When orthorhombic NaBO<sub>2</sub> (#36) (-3% [010] uniaxial strain) is calculated with DD-RSH-CAM, the computed min. direct gap is 9.303 eV. When HgZn5Se2Te4 (P3m1) is calculated with PET-OMAD-S (machine-learned potential), the incompressibility is 50 GPa. When 3R-GaSe (uniaxially strained by +2% along [1-100], zero transverse strain) is calculated with DD-r²SCANH, the computed bandgap energy is 2.0 eV. In experiments on unstrained GaSe (R3m), the band gap is 2.0 eV. We ran DFT-PBEsol on Ti3Zn2Ge (P4/mmm) and found that its net magnetization is 0.0 μB/atom.